Simulation summary

Q: What does GGA-PBEsol give for calcite-type ScBO3 in R-3c?
A: The static dielectric constant κ is 14.4.

Task: estimate the PET-OMAD-S (machine-learned potential) result for MgSiN2 in R3m.
Answer: lowest Γ-point phonon frequency excluding acoustic modes (imaginary reported as negative) 183.4 cm-1

Q: What does PBE+D3(BJ) give for SeS in C2 (C2 ordered phase, 33% dissimilar pairs) (remark: doubtful)?
A: The energy per atom referenced to the C2-ordered phase with 100% unlike pairs is -10.36 meV atom⁻¹.

Q: What does GGA-PBEsol give for SnGe3S4 in Pm (under uniaxial strain of +1% in the [100] direction)?
A: The volume is 20.8 Å^3/atom.

Q: What does PET-OMat-S+D3(BJ) (machine-learned potential) give for defect chalcopyrite ZnGa2Se4 in I-4?
A: The volume is 23.8 Å^3/atom.

Q: What does LDA (VWN) give for Ti2CS2 in I4/mmm (remark: doubtful)?
A: The DOS within ~0.2 eV of E_F is 0.283 states/eV per atom.

Task: estimate the PET-OMat-S (machine-learned potential) result for La2Mn3AuSi4 in P-4m2 ((001) plane strained biaxially by +1%).
Answer: volume 18.0 Å^3/atom

Q: What does GGA-PBEsol give for Fe4Co3Pt in Cmmm (under uniaxial strain of -1% in the [010] direction)?
A: The total magnetic moment per atom is 2.00 μB/atom.

Task: estimate the HSE06@PBE result for chalcopyrite MgSiAs2.
Answer: calculated smallest direct gap 1.804 eV
As measured, MgSiAs2 (I-42d) has a band gap of 1.83 eV.

Task: estimate the GGA-PBEsol result for Ni2SbBr in P-4m2.
Answer: lowest Γ-point phonon frequency excluding acoustic modes (imaginary reported as negative) 76.84 cm-1

Task: estimate the HSE result for Cd4HgSe5 in I-4m2 (+3% biaxial strain in the (100) plane, other dimensions held).
Answer: calculated band gap 0.91 eV

Q: What does GGA-PBEsol give for ZrN in Fm-3m (constrained to the TiN lattice)?
A: The average nearest-neighbour interatomic distance is 2.102 Å and the avg. NN distance at the Zr site (6 neighbors) is 2.102 Å.

Task: estimate the PET-MAD-S 1.6 (machine-learned potential) result for InScAl2N4 in P3m1.
Answer: Hill-averaged shear modulus G_H 71.32 GPa, Young's modulus (Voigt–Reuss–Hill average) 187.4 GPa, elastic constant C11 278.5 GPa, elastic constant C12 114.0 GPa, elastic constant C13 110.4 GPa and elastic constant C33 284.4 GPa

Q: What does rSCAN give for SrAl2HfO6 in P-3m1 (remark: doubtful)?
A: The orientationally averaged effective hole mass (harmonic average) is 1.512 m_0.

Task: estimate the GGA-PBE result for tetragonal PbTiO3 (under uniaxial strain of -0.75% in the [001] direction).
Answer: static dielectric constant κ 33.9
As measured, unstrained PbTiO3 (tetragonal perovskite, P4mm) has a static permittivity of 200 (298 K).

Task: estimate the GW (G₀W₀@PBE) result for 6H-SiC ((0001) biaxial strain, ε_∥ = +1.5%, ε_⊥ = 0).
Answer: calculated band gap 2.77 eV
Experimentally, unstrained SiC (6H, P63mc) has a band gap of 3.0 eV (indirect).

Task: estimate the rev-vdW-DF2 result for FeNiSSe in Pmm2 (-2% biaxial strain in the (001) plane).
Answer: maximum distance from Fe to its first-shell neighbors 2.551 Å and (001) out-of-plane strain 2.013 %

Task: estimate the PET-MAD-S 1.6 (machine-learned potential) result for CuPt-ordered In2SbAs in R3m.
Answer: volume 31.6 Å^3/atom

Task: estimate the GGA-PBE result for HfTi3N4 in Pm-3m.
Answer: DOS within ~0.2 eV of E_F 0.411 states/eV per atom

Task: estimate the RPBE result for Mg2ZrTiO6 in Amm2 (remark: doubtful).
Answer: orientationally averaged effective hole mass (harmonic average) 1.562 m_0

Task: estimate the optB88-vdW result for HfTe2 in P-3m1 (remark: without LO-TO splitting).
Answer: ω_max(Γ) 168 cm-1

Task: estimate the GGA-PBEsol result for Ti2Ni2AlSb in R3m (+0.8% biaxial strain in the (0001) plane).
Answer: calculated smallest direct gap 0.502 eV

Task: estimate the HSEsol result for GeScSbS4 in R3m.
Answer: calculated band gap 0.68 eV

Q: What does GFN1-xTB (tight binding) give for CoNiSi4 in C2/m ((001) plane strained biaxially by +1%)?
A: The volume is 14.3 Å^3/atom.

Q: What does GGA-PBE give for LaV5P3 in Cmcm?
A: The cell length a is 3.546 Å, the lattice parameter b is 12.86 Å and the unit-cell parameter c is 12.30 Å.

Q: What does GGA-PBE give for La3C2I in P-3m1?
A: The lowest Γ-point phonon frequency excluding acoustic modes (imaginary reported as negative) is -163.7 cm-1.

Task: estimate the PBE+D3(BJ) result for CdI2-type MgBr2 in P-3m1.
Answer: elastic constant C33 21.91 GPa, elastic constant C44 5.06 GPa and Voigt-Reuss-Hill Poisson ratio ν_VRH 0.259

Task: estimate the WC result for GaAl2Sb3 in P3m1.
Answer: calculated band gap 0.45 eV

Q: What does PET-MAD-S 1.6 (machine-learned potential) give for NbWO4 in Cmmm ((001) biaxial strain, ε_∥ = +2.4%, ε_⊥ = 0)?
A: The E_strained − E_unstrained is 25.17 meV atom⁻¹ and the mean in-plane stress σ_∥ (positive = tensile) is 13.86 GPa.

Task: estimate the HSE06@PBE result for Cs2Se in Fdd2.
Answer: calculated band gap 2.69 eV

Task: estimate the r²SCAN result for CdZn3S2Te2 in Cmm2.
Answer: volume 25.3 Å^3/atom

Task: estimate the GGA-PBEsol result for Ga2Al3P2As3 in R3m.
Answer: calculated band gap 1.14 eV